WSe3 [P21/m]
functional: rVV10
calculated energy band gap: 0.0 eV

SrAu3In3 [#59], neutral B interstitial defect (B_i), 28-atom cell
functional: SCAN+rVV10
electronic density of states near the Fermi level (within about 0.4 eV): 0.322 states/eV per atom

ScNi2P2 [#139], neutral Sc antisite on the Ni site (ScNi), 25-atom cell
functional: PBEsol+DMFT
largest screened d-shell local moment in the paramagnetic phase: 0.014 Bohr magnetons
largest instantaneous d-shell moment m_inst: 0.964 Bohr magnetons

TiPd2Zn3 [P4mm], neutral Pd vacancy (next to 4 Pd, 1 Ti and 9 Zn), 24-atom cell
functional: r2SCAN
electronic density of states near the Fermi level (within about 0.4 eV): 0.499 states/eV per atom
near-E_F spin polarization: 5.88 %
net μ_spin per cell: 2.416 Bohr magnetons
largest on-site spin moment: 0.870 Bohr magnetons

MgCd2Zn3Te6 [#25], neutral Cd antisite on the Te site (CdTe) (site 3 of 6), 24-atom cell, from the pure elements
functional: PET-OMat-S (machine-learned potential)
formation energy E_f: 2.9 eV

In5Ga3Se4S4 [#156], neutral Ga vacancy (VGa) (site 2 of 3), 48-atom cell, from the pure elements
functional: SOGGA
remark: doubtful: it includes the strain energy of another functional's geometry
formation energy E_f: 3.0 eV

InGeS3 [C2/m]
functional: MACE-MPA-0+D3(BJ) (machine-learned potential)
volume: 23 Å³ per atom

KLaTi2O6 [P4/mmm], Sb substituting for Ti, 1 in 8
functional: PBEsol
remark: doubtful: two programs disagree under PBEsol
substitutional energy: 6.1 eV

Zn8Se4Te3S [#160]
functional: Stillinger-Weber (force field)
second-order elastic constant C44: 29.55 GPa
largest normal-mode wavenumber at the simulation cell's Brillouin-zone center: 405.5 1/cm
mixing enthalpy with respect to R3m Zn2SeTe and R3m Zn2SeS: 10.55 meV atom⁻¹
Poisson's ratio from the Hill-averaged bulk and shear moduli: 0.315
longitudinal sound speed in the polycrystalline material: 4.890 km s⁻¹
transverse acoustic velocity v_T in polycrystalline form: 2.540 km s⁻¹

ScInO3 [R-3]
functional: MACE-MPA-0+D3(BJ) (machine-learned potential)
volume: 13 Å³ per atom

KO2Cl [#63], Br replacing Cl (BrCl), 1 in 8
functional: r2SCAN+D3(BJ)-ATM
substitutional energy: 0.1 eV

ordered Cd0.8Hg0.2Te [#119]
functional: DD-PBE0+SOC
calculated largest spacing between adjacent energy levels near the Fermi level: 0.656 eV
calculated gap between the highest occupied and lowest unoccupied levels: 0.656 eV
experiment: Cd0.8Hg0.2Te (alloy, F-43m): band gap = 1.05 eV (300 K, optical transmission)